{"compound": "MnFePtNi", "space_group": "Pmmm", "system": "+3% biaxial strain in the (010) plane, other dimensions held", "method": "DFT (PBEsol)", "remark": "not the ground state", "net magnetization [Bohr magnetons per atom]": 1.59}
{"compound": "Ba3MnNbO7", "space_group": "Aea2", "method": "PBE+U", "net magnetization [Bohr magnetons per atom]": 0.33}
{"compound": "Ba2La2MnO6", "space_group": "#139", "system": "-1% uniaxial strain along [110]", "method": "DFT (PBEsol)", "net magnetization [Bohr magnetons per atom]": 0.36}
{"compound": "magnetite (iron(II,III) oxide)", "space_group": "#227", "system": "+0.8% biaxial strain in the (001) plane", "experimental value": "unstrained Fe3O4 (spinel, Fd-3m): saturation moment per atom 0.6 μB (from saturation magnetisation)", "method": "DFT (PBE)", "net magnetization [Bohr magnetons per atom]": 0.57}
{"compound": "Sr3TiRu2O9", "space_group": "Cmmm", "system": "+0.75% uniaxial strain along [100]", "method": "DFT (PBE)", "net magnetization [Bohr magnetons per atom]": 0.24}
{"compound": "AgP2VSe6", "space_group": "#5", "experimental value": "saturation moment per atom 0.15 μB (isothermal magnetization)", "method": "rev-vdW-DF2", "net magnetization [Bohr magnetons per atom]": 0.20}
{"compound": "VAsCl", "space_group": "Amm2", "system": "-2.4% uniaxial strain along [001]", "method": "PBE+D3(BJ)", "net magnetization [Bohr magnetons per atom]": 0.00}
{"compound": "FePd3Co3Al", "space_group": "#115", "method": "DFT (PBEsol)", "net magnetization [Bohr magnetons per atom]": 1.02}
{"compound": "BaSrRuHfO6", "space_group": "F-43m", "method": "DFT (PBE)", "net magnetization [Bohr magnetons per atom]": 0.20}
{"compound": "C15 HfCo2", "method": "DFT-LDA", "net magnetization [Bohr magnetons per atom]": 0.00}
{"compound": "ZrMnGa2", "space_group": "#65", "method": "AM05", "net magnetization [Bohr magnetons per atom]": 0.64}
{"compound": "Ti2Nb3CrN6", "space_group": "P3m1", "method": "DFT (PBE)", "net magnetization [Bohr magnetons per atom]": 0.18}
{"compound": "Mn2PBiS6", "system": "nanosheet", "method": "r2SCAN meta-GGA", "net magnetization [Bohr magnetons per atom]": 0.80}
{"compound": "Fe5ZnO8", "space_group": "#216", "experimental value": "Zn0.5Fe2.5O4 (alloy, spinel, Fd-3m): saturation moment per atom 0.829 μB", "method": "WC", "net magnetization [Bohr magnetons per atom]": 1.00}
{"compound": "NiClI", "space_group": "R3m", "system": "at 4 GPa", "method": "r2SCAN meta-GGA", "net magnetization [Bohr magnetons per atom]": 0.67}
{"compound": "orthorhombic manganese phosphide", "experimental value": "saturation moment per atom 0.65 μB (MnP type, saturation magnetisation)", "method": "DFT (PBE)", "net magnetization [Bohr magnetons per atom]": 0.69}
{"compound": "FePt2Ni", "space_group": "#123", "method": "revPBE", "net magnetization [Bohr magnetons per atom]": 1.18}
{"compound": "FeTaN2", "space_group": "P-6m2", "method": "DFT (PBE)", "net magnetization [Bohr magnetons per atom]": 0.75}
{"compound": "Y2MoN2O2", "space_group": "#187", "system": "at 2.5 GPa", "method": "r2SCAN meta-GGA", "net magnetization [Bohr magnetons per atom]": 0.16}
{"compound": "CoAu2Ag", "space_group": "#25", "system": "+1.5% biaxial strain in the (001) plane", "method": "DFT (PBE)", "net magnetization [Bohr magnetons per atom]": 0.44}
{"compound": "NbFeSi", "space_group": "#62", "method": "DFT (PBE)", "net magnetization [Bohr magnetons per atom]": 0.00}
{"compound": "MnS (manganese sulfide)", "space_group": "#194", "system": "at 7.5 GPa", "method": "DFT-LDA", "net magnetization [Bohr magnetons per atom]": 0.00}
{"compound": "Ag2MnFeO3", "space_group": "#19", "method": "r2SCAN meta-GGA", "net magnetization [Bohr magnetons per atom]": 0.13}
{"compound": "SbReVO6", "space_group": "P21", "method": "PBE+U", "net magnetization [Bohr magnetons per atom]": 0.28}